When trigonal LiNbO₃ is calculated with BLYP, the elastic constant C33 is 206 GPa, the elastic constant C44 is 43.1 GPa and the elastic constant C66 is 58.5 GPa. Measurements on it find a C33 of 245 GPa (single crystal), a C44 of 59.5 GPa (single crystal) and a C66 of 75 GPa (single crystal, from (c11-c12)/2).

When CrF₃ [R3̄c] is calculated with optB86b-vdW, the spin moment of Cr is 2.33 μB. Experimentally, CrF3 (R-3c) has an ordered moment of 3 μB (for Cr, 4.2 K).

When Zr2Ga [I4/mcm] is calculated with vdW-DF3-opt2, the lattice constant a is 6.663 Å and the lattice constant c is 5.411 Å. When it is measured, a = 6.708, c = 5.437 Å (diffraction).

We ran r²SCAN0 on spinel FeCr₂O₄ (remark: in its own antiferromagnetic order) and found that its net moment is 0.00 μB per atom. When it is measured, the saturation moment per atom is 0.12 μB (spinel, 4.2 K, at 10 kOe).

When Pb3(B3O7)(NO3) [Pnma] is calculated with vdW-DF2, the computed band gap is 2.91 eV.

We ran PBE+D3 on BaSn₂S₅ [Pccn] and found that its lattice constant a is 6.680 Å, its lattice constant b is 10.674 Å and its lattice constant c is 11.221 Å. Experimentally, it has a = 6.674, b = 10.607, c = 11.394 Å (293 K, diffraction, on the paper's own axes).

When LuMnO₃ [P6₃cm] is calculated with vdW-DF-cx, the computed least direct gap is 0.56 eV. In the lab, LuMnO3 (P63cm) shows a smallest direct gap of 1.5 eV (film, direct Tauc plot).

When rutile MnF₂ [P4₂/mnm] is calculated with PBE+U (remark: without LO-TO splitting), the top optical phonon is 443 cm⁻¹. In experiments on MnF2 (P42/mnm), the highest zone-centre phonon is 480.5 cm⁻¹ (rutile, antiferromagnetic, 5 K, Raman scattering).

We ran rVV10 on CeCu₂Si₂ [I4/mmm] and found that its elastic constant C33 is 182 GPa, its elastic constant C44 is 87.2 GPa and its elastic constant C66 is 62.2 GPa.

When rock salt HfN is calculated with revPBE+D3, the bulk modulus is 279 GPa. Measurements on it find a bulk modulus of 260 GPa.

We ran r²SCAN on α-Fe₂O₃ and found that its cohesive energy is 5.26 eV per atom. Experiment gives it a cohesive energy of 2404.3 kJ/mol, or 4.9838 eV per atom (298 K).

When trippkeite CuAs₂O₄ is calculated with optB86b-vdW, the volume is 14.9 Å³ per atom. As measured, it has a volume of 14.69 Å³/atom (diffraction).

We ran revPBE+D3 on Cs2MgSn3Se8 [P212121] and found that its computed least direct gap is 1.20 eV. Measurements on it find a band gap of 1.92 eV (orthorhombic).

When NaAlGe [P4/nmm] is calculated with HSE06+D3, the volume is 19.9 Å³ per atom. Experiment gives NaAlGe (P4/nmm) a volume of 21.46 Å³/atom (diffraction).

We ran rVV10 on Pb₃BiV₃O₁₂ [Cc] and found that its lattice constant a is 10.862 Å, its lattice constant b is 15.354 Å, its lattice constant c is 9.404 Å and its cell angle β is 125.29 degrees.

When CdSb [Pbca] (using the r2SCAN-rVV10 relaxed structure) is calculated with DD-r²SCANH (remark: without spin–orbit coupling, which may invert its bands), the computed band gap is 0.52 eV. When it is measured, the band gap is 0.5 eV.